Crystal  Symmetry  Case  Functional  Remark  Result  observed
rhombohedral Bi₂Se₂SnTe₂  R3m, No. 160  -  rVV10  -  atomic volume 32.7 Å³ per atom  -
ScCu2NiB  P4/mmm  -  HSE06 hybrid DFT  -  atomic volume 12.6 Å³ per atom  -
orthorhombic RuSiZr  Pnma, No. 62  -  r2SCAN meta-GGA  -  θD from elastic constants 456.7 K  -
rhombohedral Ga₃InSe₂Te₂  R3m, No. 160  (0001) plane strained biaxially by -0.5%  PET-OMat-S+D3(BJ) (machine-learned potential)  without LO-TO splitting  highest phonon wavenumber at q = 0 (without LO–TO splitting) 281 cm^-1  -
Sr2AlO3H  I4mm  at 12 GPa  r2SCAN meta-GGA  -  volume change -8.902 %  -
monoclinic Nb₃Se₈Te  C2/m, No. 12  -  rVV10  -  ΔEf -0.51 eV/atom  -
orthorhombic AlGaPdRu  Pmmm, No. 47  at the lattice parameters of RuPdZnGa  DFT (PBEsol)  -  total EPC strength λ 0.203; electron mean free path (EMFP) at 300 K 27.39 nm  -
monoclinic BaRa₂Se₆Sr₃  Cm, No. 8  -  HSE06 hybrid DFT  -  maximum zone-centre vibrational frequency of the computational cell 171.4 cm^-1; RaSr₂Se₃–RaBa₂Se₃ mixing energy (P3̄m1 endmembers as reference) 5.412 meV atom⁻¹  -
tetragonal KLiS  P4/nmm, No. 129  -  LAK  -  atomic volume 21.5 Å³ per atom  -
tetragonal AgCuLaY  P4mm, No. 99  -  DFT (PBEsol)  -  average DOS within approximately ±0.2 eV of the Fermi level 0.896 states/eV per atom; mean Fermi speed 3.763 10⁵ m/s; isotropic shear modulus μ (Hill approximation) 21.98 GPa; Young's modulus (Voigt–Reuss–Hill average) 59.40 GPa; elastic stiffness constant C11 82.18 GPa; elastic stiffness constant C12 56.77 GPa  -
Sc2Se  P63mc  -  TASK  -  average DOS within approximately ±0.2 eV of the Fermi level 1.027 states/eV per atom  -
cubic perovskite rubidium zinc fluoride  -  -  DFT-LDA  -  atomic volume 13.2 Å³ per atom  RbZnF3 (P63/mmc): volume = 14.50 Å³/atom (diffraction)
CrSi  P213  -  MS1  -  average DOS within approximately ±0.2 eV of the Fermi level 0.883 states/eV per atom  -
orthorhombic BaCa₂F₆  Immm, No. 71  -  PET-MAD-S 1.6 (machine-learned potential)  without LO-TO splitting  highest phonon wavenumber at q = 0 (without LO–TO splitting) 368 cm^-1  -
monoclinic BIMg₂N₂  C2/c, No. 15  -  r2SCAN meta-GGA  -  static dielectric constant κ 8.6  -
hexagonal zinc nitride  P6₃/mmc, No. 194  -  MACE-MPA-0 (machine-learned potential)  -  ΔEf 0.08 eV/atom  Zn3N2 (cubic, Ia-3): formation enthalpy = -23 kJ/mol
rhombohedral IGZO  R3m, No. 160  (112̄0) plane strained biaxially by -2%  PBEsol on HSE06 bands + SOC  -  directionally averaged electron mobility at 300 K 318.4 cm2/V·s; mean electron mobility in the plane of strain at 300 K 304.1 cm2/V·s; μn (300 K, normal to strain plane) 346.8 cm2/V·s  InGaZnO4 (amorphous): electron mobility = 2.5 cm²/(V s) (Hall mobility, low-quality film (low laser fluence), as deposited, 3-5e19 carriers per cm3)
monoclinic Ba₂Bi₂O₂S₃  C2/m, No. 12  -  MACE-MPA-0 (machine-learned potential)  -  bulk modulus B0 38 GPa  -
Ba3Mg3AsN2H3  R3  -  DFT (PBEsol)  -  CBM effective mass 0.48 m_0  -
rhombohedral Bi₂CaO₆Zr  R3, No. 146  -  DFT (PBEsol)  -  computed minimum direct band gap 3.241 eV  -
trigonal Ga₅InSb₆  P3m1, No. 156  -  HSE06 hybrid DFT  -  atomic volume 29.9 Å³ per atom  -
dhcp gold  -  input structure in space group P63/mmc  PET-OMAD-S (machine-learned potential)  -  atomic volume 16.9 Å³ per atom  Au (Fm-3m): volume = 16.96 Å³/atom (diffraction)
BeZnS2  P3m1  -3% uniaxial strain along [1-100]  DFT (PBEsol)  -  atomic volume 16.4 Å³ per atom  -
trigonal La₂N₃Zr  P3̄m1, No. 164  -  HSE06 hybrid DFT  -  bulk modulus B0 171 GPa  -
tetragonal Cu₄Te₄Ti  I4̄2m, No. 121  +0.75% axial strain in the [110] direction  r2SCAN meta-GGA  without LO-TO splitting  highest phonon wavenumber at q = 0 (without LO–TO splitting) 281 cm^-1  -
Lu2ZrN3  P-3m1  -  r2SCAN meta-GGA  -  atomic volume 12.8 Å³ per atom  -
cubic ordered Si₀.₇₅Ge₀.₂₅C  P4̄3m, No. 215  -  PET-OMAD-S (machine-learned potential)  -  ΔEf -0.10 eV/atom  -
rhombohedral tungsten dioxide  R3m, No. 160  -  r2SCAN+D3(BJ)  -  lowest zone-center optical phonon frequency (negative if imaginary) 498.2 cm^-1  -
monoclinic Ag₂O₆PV  C2/m, No. 12  (010) plane strained biaxially by +1%  MACE-MPA-0 (machine-learned potential)  -  energy relative to the unstrained structure 0.758 meV atom⁻¹; half-trace of the in-plane stress tensor (compression negative) 0.902 GPa  -
tetragonal AlHfSe  P4/nmm, No. 129  -  vdW-DF3-opt2  -  average DOS within approximately ±0.2 eV of the Fermi level 0.439 states/eV per atom  -
tetragonal CrFePt₂  I4̄m2, No. 119  -  TM  -  ΔEf -0.20 eV/atom  -
cubic CSn₂  Fm3̄m, No. 225  -  PBEsol+SOC  -  lowest zone-center optical phonon frequency (negative if imaginary) -79.29 cm^-1  -